crystal  symmetry  system  method  remark  result  measured
CsTaTeO6  P312  -  PBEsol  -  average volume per atom 18.1 Å3/atom  -
rhombohedral MgBi<sub>2</sub>ZrO<sub>6</sub>  R-3  -  LDA  -  computed electronic band gap 2.59 eV  -
trigonal Mg<sub>4</sub>Zn<sub>2</sub>S<sub>3</sub>Se<sub>3</sub>  P3m1  -  PBEsol  -  elastic-constant Debye temperature T<sub>D</sub> 277.5 K  -
tetragonal Ni<sub>5</sub>GeSi  P4/mmm  -  PET-OMat-S (machine-learned potential)  without LO-TO splitting  highest Γ-point phonon frequency 407 cm-1  -
monoclinic InSiS<sub>3</sub>  C2/m  -  HSE06+D3(BJ)  -  hole effective mass m<sub>h</sub>* harmonically averaged over directions 1.093 m0; shear modulus (VRH average) 18.28 GPa; Hill Young's modulus E<sub>H</sub> 47.32 GPa; ν<sub>H</sub> 0.295  -
trigonal Ni<sub>2</sub>AlSi<sub>2</sub>  P-3m1  -  r²SCAN  without LO-TO splitting  highest Γ-point phonon frequency 415 cm-1  -
cubic BaSrZnTeO<sub>6</sub>  F-43m  -  PBEsol  -  bulk elastic modulus 136 GPa  -
SrAgZn2Ga  Imm2  -  WC  -  heat of formation -0.27 eV per atom  -
IrAl5  Pmmm  -  PET-OMAD-S (machine-learned potential)  without LO-TO splitting  highest Γ-point phonon frequency 408 cm-1  -
monoclinic Cu<sub>2</sub>MgSnSSe<sub>3</sub>  Cm  -  r²SCAN  -  hole effective mass m<sub>h</sub>* harmonically averaged over directions 0.258 m0  -
rhombohedral La<sub>2</sub>IrAg  R3m  -  vdW-DF  -  heat of formation -0.58 eV per atom  -
rutile SnO2  P42/mnm  +1.5% biaxial strain in the (100) plane, other dimensions held  HSE06  without LO-TO splitting  highest Γ-point phonon frequency 741 cm-1  unstrained SnO2 (rutile (cassiterite), P42/mnm): highest zone-centre phonon 773 cm⁻¹ (Raman)
Zr2MoAu  Fm-3m  +1% biaxial strain in the (001) plane  r²SCAN  -  density 10.27 g/cm3; avg. NN distance r<sub>NN</sub> 2.923 Å; minimum distance from Au to its nearest neighbors 2.923 Å; distance from Au to its farthest first-shell neighbor 2.923 Å; lattice strain Δd/d<sub>0</sub> of the (001) planes -1.193 %  -
tetragonal CeNI  P4/nmm  -  MACE-MPA-0+D3(BJ) (machine-learned potential)  -  lowest zone-centre optic mode frequency (negative when imaginary) 57.21 cm-1  -
tetragonal K<sub>2</sub>CdCl<sub>2</sub>Br<sub>2</sub>  I4/mmm  -  SOGGA  -  computed electronic band gap 2.86 eV  -
monoclinic Cs<sub>3</sub>KAuI<sub>2</sub>Cl  Pm  -  r2SCAN+D4  without LO-TO splitting  highest Γ-point phonon frequency 120 cm-1  -
Mg2AsP7  P1  -  AM05  -  average volume per atom 20.1 Å3/atom  -
rhombohedral Ba<sub>3</sub>La<sub>4</sub>Se<sub>9</sub>  R3  -  r²SCAN  -  heat of formation -2.29 eV per atom  -
ZrNbVN3  Cm  -  r²SCAN  -  electronic density of states near the Fermi level (within about 0.2 eV) 0.535 states/eV per atom; Drude ħω_p (rms average over x, y and z) 2.880 eV; product of resistivity and electron mean free path, averaged over directions 16.39 10⁻¹⁶ Ω m²  -
orthorhombic NbRuPdCu  Pmmm  keeping the NbRuNiCu lattice  PBEsol  -  electronic density of states near the Fermi level (within about 0.2 eV) 0.265 states/eV per atom; mean Fermi velocity ⟨v<sub>F</sub>⟩ 4.657 10⁵ m/s  -
rhombohedral LaFeO<sub>3</sub>  -  under biaxial strain of -1.2% in the (0001) plane  BEEF-vdW  -  net magnetization 0.66 Bohr magnetons per atom  unstrained LaFeO3 (orthorhombic perovskite, Pnma): saturation moment per atom 0.0088 μB (single crystal, in a saturating field, weak ferromagnetic moment of canted antiferromagnet, bulk)
LuGe2NbO8  I-4  -  r²SCAN  without LO-TO splitting  highest Γ-point phonon frequency 794 cm-1  -
tetragonal PdNi<sub>2</sub>Al  P4/mmm  under uniaxial strain of -1.5% in the [001] direction  PET-OMat-S (machine-learned potential)  without LO-TO splitting  highest Γ-point phonon frequency 301 cm-1  -
orthorhombic Cu<sub>2</sub>GeSSe<sub>2</sub>  Cmc2<sub>1</sub>  -  HSE06  -  heat of formation -0.36 eV per atom  -
Ti3Cu  Fm-3m  on the lattice of Ti3Ir  r2SCAN-L  doubtful: the cells may be in different spin or electronic states, so their differences needn't come from the stated change  electronic density of states near the Fermi level (within about 0.2 eV) 1.287 states/eV per atom; mean Fermi velocity ⟨v<sub>F</sub>⟩ 2.300 10⁵ m/s  -
Ti4RuPtSi4  C2/m  -  LDA  -  electronic density of states near the Fermi level (within about 0.4 eV) 0.740 states/eV per atom  -
tetragonal YNi<sub>2</sub>GeAs  I4mm  keeping the YNi<sub>2</sub>GeP lattice  PBEsol+DMFT  -  computed electronic band gap 0.00 eV  -
rhombohedral ScCuO<sub>2</sub>  -  -  HSE06  -  heat of formation -2.58 eV per atom  -
rhombohedral In<sub>3</sub>Al<sub>2</sub>P<sub>4</sub>Sb  R3m  under biaxial strain of +3% in the (0001) plane  r2SCAN+rVV10  -  average volume per atom 26.1 Å3/atom  -
orthorhombic BAl<sub>3</sub>N<sub>3</sub>P  Amm2  -  PET-OMat-S (machine-learned potential)  -  lowest zone-centre optic mode frequency (negative when imaginary) 195.9 cm-1  -
tetragonal RhNi<sub>2</sub>Zn<sub>3</sub>  P4/mmm  -  HSE06  -  computed electronic band gap 0.00 eV  -
cubic MgTiAuPd  F-43m  -  LDA  -  electronic density of states near the Fermi level (within about 0.2 eV) 0.852 states/eV per atom; mean Fermi velocity ⟨v<sub>F</sub>⟩ 3.668 10⁵ m/s  -